1. CaOSZn (P63mc), -1.5% uniaxial strain along [11-20]: DFT-HSE06 computed smallest valence-to-conduction band gap at the same k-point 4.030 eV [experiment: CaOSZn (P63mc): optical gap = 4.5 eV (the peak of the host exciton's band, not its onset, at 10 K, by luminescence excitation spectroscopy, on a powder)]
2. AlLiS2 (R-3m): DFT-HSE06 computed smallest valence-to-conduction band gap at the same k-point 4.088 eV
3. Ti3Si4C7 (R3m): DD-r2SCANH computed smallest valence-to-conduction band gap at the same k-point 1.908 eV
4. ordered Mg0.25Cd0.25Zn0.5Te0.25Se0.75 (Cm), +2.25% shear strain between [010] and [001]: DD-r2SCANH computed smallest valence-to-conduction band gap at the same k-point 2.615 eV